Calculated properties

At the WC level, a (101) slab of Ti4PtZn (space group P4/mmm) (8.9 Å thick) shows a vacuum work function of 3.25 eV.
According to HSE06+D3, tetragonal BiOBr (space group P4/nmm) has a mean atomic volume of 21.5 Å³ per atom. As measured, it has a volume of 20.64 Å³/atom (diffraction).
At the DFT-PBEsol level, a neutral oxygen monovacancy (V_{O}) in HfZr2O (space group Pnna) (supercell of 32 atoms) shows a near-Fermi-level density of states (DOS, window half-width ≈ 0.4 eV) of 0.638 states/eV per atom.
At the DFT-r2SCAN level, indium incorporated on the zinc sublattice (In_{Zn}) in Ag2ZnSiO4 (space group Pc) (on 1 of 4 sublattice sites) shows a lattice parameter along the a axis of 5.509 angstrom, a b-axis lattice constant of 5.525 angstrom, a lattice constant c of 8.859 angstrom, a ⟨dNN⟩ (dopant site, 4-fold coordination) of 2.059 angstrom and a relative change in volume per atom of 2.842 %.
At the DFT-HSE06 level, a (100) slab of NaLiSeO4 (space group I-4) (13.2 Å thick) shows a VBM depth below vacuum of 8.71 eV.
According to DFT-HSE06, ScBiS2 (space group C2/c) has a near-Fermi-level density of states (DOS, window half-width ≈ 0.4 eV) of 0.108 states/eV per atom.
According to r²SCAN+SOC, the (110) surface of MgHfZn2 (space group Fm-3m) (4.6 Å film) has a near-Fermi-level density of states (DOS, window half-width ≈ 0.2 eV) of 0.801 states/eV per atom.
At the DFT-HSE06 level, a neutral selenium monovacancy (V_{Se}) (site 1 of 2) in Cu5AsSe6 (space group C2/m) (relative to the pure elements, supercell of 36 atoms) (remark: doubtful: it includes the strain energy of another functional's geometry) shows a formation energy of -0.04 eV.
According to DFT-HSE06, a (11-20) slab of CsRbHCl (space group R3m) (6.8 Å thick) has a film thickness measured between the outermost atomic centers of 4.853 angstrom and a minimum nearest-neighbour distance of 2.929 angstrom.
According to DFT-HSE06, Hf2CrN3 (space group Immm) has a near-Fermi-level density of states (DOS, window half-width ≈ 0.2 eV) of 0.172 states/eV per atom, a spin polarisation in the vicinity of the Fermi level of -11.69 % and a maximum atom-resolved spin moment of 2.968 Bohr magnetons.
At the SG4 level, CdSnAsSb (space group Cc) shows a mean atomic volume of 30.9 Å³ per atom.
At the OFR2 level, a neutral silver monovacancy (V_{Ag}) in Au3Ag2 (space group P4/m) (Au-rich limit, 30-atom supercell) (remark: doubtful: it includes the strain energy of another functional's geometry) shows a formation energy of 0.72 eV.
At the WC level, In substituting for Ga in a sheet of GaBNP (1 in 8) shows an EA of 4.05 eV.
According to DFT-HSE06, a neutral P vacancy in BaAg6P2 (space group P4/mmm) (36-atom cell, from the pure elements) (remark: doubtful: it includes the strain energy of another functional's geometry) has a formation energy of 0.58 eV.
At the DFT-PBEsol level, a neutral interstitial copper atom (Cu_{i}) in NaRa2O6At (space group Fm-3m) (supercell of 30 atoms) shows a calculated maximum bandgap in the neighbourhood of the Fermi energy of 2.484 eV and a calculated electronic gap between occupied and empty levels of 0.000 eV.
According to rVV10, As substituting for P in Zr5P2S4 (space group R-3m) (1 in 6) has a ΔE_sub of 0.84 eV.
According to DFT-r2SCAN, TiMnCu4Ga2 (space group P4/mmm) has a near-Fermi-level density of states (DOS, window half-width ≈ 0.4 eV) of 0.336 states/eV per atom, a spin polarisation in the vicinity of the Fermi level of 9.57 % and a maximum atom-resolved spin moment of 3.954 Bohr magnetons.
At the HISS+SOC level, ZrS2I2 (space group C2/m) shows a calculated Eg of 2.42 eV.
At the DFT-r2SCAN level, a neutral aluminum monovacancy (V_{Al}) (4-fold site) in Y2Pt4Al3Ge (space group P-4m2) (supercell of 30 atoms) shows a near-Fermi-level density of states (DOS, window half-width ≈ 0.4 eV) of 0.465 states/eV per atom.
At the DFT-HSE06 level, LaYCu2Hf4N8 (space group Amm2) shows a mean atomic volume of 12.3 Å³ per atom.
According to HSE12, tellurium incorporated on the phosphorus sublattice (Te_{P}) (9-fold site) in Ca2Ni12P7 (space group P-6) (on 1 of 14 sublattice sites) has a near-Fermi-level density of states (DOS, window half-width ≈ 0.4 eV) of 0.319 states/eV per atom.
At the r²SCAN+rVV10 level, mercury incorporated on the indium sublattice (Hg_{In}) in InFeF3 (space group Pm-3m) (on 1 of 8 sublattice sites) (remark: doubtful: the cells may be in different spin or electronic states, so their differences needn't come from the stated change) shows a ΔE_sub of -0.76 eV.
At the DFT (LDA) level, scandium incorporated on the molybdenum sublattice (Sc_{Mo}) (5-fold site) in TlMo2O2Cl7 (space group P-1) (on 1 of 8 sublattice sites) (remark: doubtful: it includes the strain energy of another functional's geometry) shows a ΔE_sub of -1.81 eV.
At the DFT-r2SCAN level, a neutral phosphorus monovacancy (v_{P}) in orthorhombic PVO4 (space group Cmcm) (supercell of 36 atoms) (remark: not the ground state) shows a M_tot per cell of 7 Bohr magnetons and a maximum atom-resolved spin moment of 1.307 Bohr magnetons.
At the DFT-PBEsol level, a (010) film of Au2Zn2Al (about 14 Å thick (on the ordered crystal's own axes), with Cu for the outermost Au) (remark: doubtful: the cells may differ in a second way, such as a distortion that only some of them made, so their differences needn't come from the stated change) shows a vacuum work function of 4.54 eV.
According to HSE12s+SOC, NbVS5 (space group P21/m) has a near-Fermi-level density of states (DOS, window half-width ≈ 0.4 eV) of 0.152 states/eV per atom.
According to BLYP, In8PAs6Sb (space group Pmm2) has a calculated electronic gap between occupied and empty levels of 0.031 eV.
At the DFT-r2SCAN level, gallium incorporated on the aluminum sublattice (Ga_{Al}) in cesium pentafluoroaluminate (space group P4/mmm) (on 1 of 4 sublattice sites) (remark: doubtful) shows a ΔE_sub of 3.65 eV.
At the rev-vdW-DF2 level, Pt substituting for Ni in Mg2Ni3B (space group R-3m) (1 in 12) (remark: doubtful: it includes the strain energy of another functional's geometry) shows a ΔE_sub of -0.75 eV.
According to DFT-r2SCAN, a (110) slab of VWGeSi3 (space group P4mm) (6.8 Å thick) has a vacuum work function of 4.28 eV.
At the DFT-PBEsol level, arsenic incorporated on the rhodium sublattice (As_{Rh}) in CrRh3 (space group Pm-3m) (on 1 of 24 sublattice sites) shows a lattice parameter along the a axis of 3.745 angstrom, a ⟨dNN⟩ (dopant site, 12-fold coordination) of 2.674 angstrom and a relative change in volume per atom of 0.485 %.
At the DFT-r2SCAN level, Sr5Ga2 (space group C2/c) shows a near-Fermi-level density of states (DOS, window half-width ≈ 0.4 eV) of 0.957 states/eV per atom.